{"formula": "orthorhombic sodium gold antimonide (Na2AuSb)", "sg": "Cmcm", "xc": "r2SCAN+rVV10", "volume [Å³ per atom]": 25, "experiment": "volume 25.62 Å³/atom (diffraction)"}
{"formula": "monoclinic cobalt nickel silicide (CoNi3Si4)", "sg": "Pm", "xc": "r²SCAN", "magnetic moment [μB per atom]": 0.0}
{"formula": "orthorhombic TbY2Ni intermetallic", "sg": "Pnma", "xc": "r²SCAN", "remark": "4f moments left out", "largest atomic moment [μB]": 0.07, "magnetisation [T]": 0.08, "size of the spin polarisation at Fermi level [%]": 3, "lead of parallel spins over the best other order [meV per magnetic atom]": 5}
{"formula": "monoclinic barium lanthanum ruthenium oxide (Ba2LaRuO6)", "sg": "C2/m", "xc": "HSE", "theoretical band gap [eV]": 2.4}
{"formula": "tetragonal calcium mercury beryllium telluride (CaHg16Be15Te32)", "sg": "I-4", "xc": "HSEsol", "theoretical band gap [eV]": 1.8}
{"formula": "rhombohedral barium bismuth protactinium oxide (Ba24Bi15PaO64)", "sg": "R3m", "xc": "r²SCAN", "density [g/cm³]": 6.59, "energy above competing phases [meV/atom]": 115, "cohesive energy [eV/atom]": 4.61}
{"formula": "monoclinic calcium scandium telluride (CaSc2Te4)", "sg": "P2/m", "case": "(001) facet", "xc": "r2SCAN+rVV10", "surface energy [J/m²]": 0.6}
{"formula": "CaCuP", "sg": "P63/mmc", "xc": "r²SCAN", "bulk modulus [GPa]": 80}
{"formula": "Sr24Hf3TcO32", "sg": "Pm-3m", "xc": "HSEsol", "formation energy [eV per atom]": -3.0}
{"formula": "orthorhombic calcium manganese tin oxide (CaMnSnO4)", "sg": "Imma", "xc": "r2SCAN+U", "formation energy [eV per atom]": -2.4}
{"formula": "FeAsO4", "sg": "Pnma", "xc": "r2SCAN+U", "density [g/cm³]": 4.54, "energy above competing phases [meV/atom]": -29, "experiment": "FeAsO4 (monoclinic, P21/c): density 4.32 g/cm³ (single crystal, specific gravity)"}
{"formula": "orthorhombic Zn2AsN3", "sg": "Cmc21", "case": "neutral V_Zn defect, Zn-rich", "xc": "r²SCAN", "formation energy [eV]": 4.5}
{"formula": "monoclinic PdSeO4", "sg": "C2/c", "xc": "optB86b-vdW", "volume [Å³ per atom]": 15}
{"formula": "monoclinic tungsten nitride (W2N3)", "sg": "Cm", "case": "(111) facet", "xc": "the study of adsorption in HSE06+D4 (starting from r2SCAN's structures)", "adsorption energy of O by HSE06+D4 [eV]": -1.16}
{"formula": "monoclinic Cd3Te2Se", "sg": "Cc", "xc": "G0W0@r2SCAN", "theoretical band gap by G0W0 [eV]": 1.66}
{"formula": "orthorhombic Ag2CuPS4", "sg": "Pmn21", "case": "(010) facet", "xc": "r²SCAN", "surface energy [J/m²]": 0.2}
{"formula": "rhombohedral CaNi3 intermetallic", "sg": "R-3m", "xc": "r²SCAN", "energy of the cheapest swap of two unlike atoms [eV]": 2.50}
{"formula": "orthorhombic EuMgPd intermetallic", "sg": "Pnma", "xc": "BEEF-vdW", "remark": "the magnetic order is undecided", "largest atomic moment [μB]": 6.84, "magnetisation [T]": 1.12, "size of the spin polarisation at Fermi level [%]": 35, "lead of parallel spins over the best other order [meV per magnetic atom]": -1}
{"formula": "monoclinic CuGaOS", "sg": "P21/c", "xc": "HSE", "theoretical band gap [eV]": 1.3}
{"formula": "LuRhGe", "sg": "Pnma", "case": "(210) surface", "xc": "r2SCAN+rVV10", "work function [eV]": 4.2}
{"formula": "ZrCoSi", "sg": "Pnma", "xc": "r²SCAN", "remark": "the magnetic order is undecided", "largest atomic moment [μB]": 0.84, "magnetisation [T]": 0.21, "size of the spin polarisation at Fermi level [%]": 15, "lead of parallel spins over the best other order [meV per magnetic atom]": 1.5}
{"formula": "monoclinic yttrium aluminum vanadium oxide (Y2AlVO6)", "sg": "P21/c", "xc": "r²SCAN", "density [g/cm³]": 5.44, "energy above competing phases [meV/atom]": 10, "cohesive energy [eV/atom]": 6.80}
{"formula": "orthorhombic ordered Sc0.5Al0.5N", "sg": "Pmc21", "xc": "r²SCAN", "magnetic moment [μB per atom]": 0.0}
{"formula": "Ca2Rh3Al", "sg": "R-3m", "xc": "r²SCAN", "volume [Å³ per atom]": 18}
{"formula": "TaBSe", "sg": "R-3m", "xc": "r2SCAN+D4", "volume [Å³ per atom]": 15}
{"formula": "CdSb2O6", "sg": "P-31m", "xc": "r2SCAN+rVV10", "density [g/cm³]": 6.57, "energy above competing phases [meV/atom]": 5, "cohesive energy [eV/atom]": 4.27}
{"formula": "hexagonal rubidium scandium sulfide (RbSc3S4)", "sg": "P63/mmc", "xc": "r²SCAN", "formation energy [eV per atom]": -2.0}
{"formula": "orthorhombic chromium boride (Cr2B3)", "sg": "Cmcm", "xc": "r²SCAN", "volume [Å³ per atom]": 8, "experiment": "volume 8.10 Å³/atom (diffraction)"}
{"formula": "tetragonal Ta8Zn intermetallic", "sg": "I4/mmm", "xc": "r²SCAN", "formation energy [eV per atom]": 0.0}
{"formula": "BiPd2Te3", "sg": "P-3m1", "xc": "r2SCAN+rVV10", "shear modulus [GPa]": 23, "Young's modulus [GPa]": 62}
{"formula": "olivine Mg2SiO4", "case": "no spin", "xc": "r²SCAN", "theoretical least direct gap [eV]": 5.66, "experiment": "Mg2SiO4 (forsterite, olivine, Pnma): band gap 8.8 eV (approximate)"}
{"formula": "orthorhombic Fe3Ir5 intermetallic", "sg": "Cmmm", "case": "temperature: 1600", "xc": "PET-OMat", "difference between the largest and the smallest expansion along the cell's axes, from 300 K to 1600 K, in dynamics under a universal potential [10⁻⁶/K]": 2.6}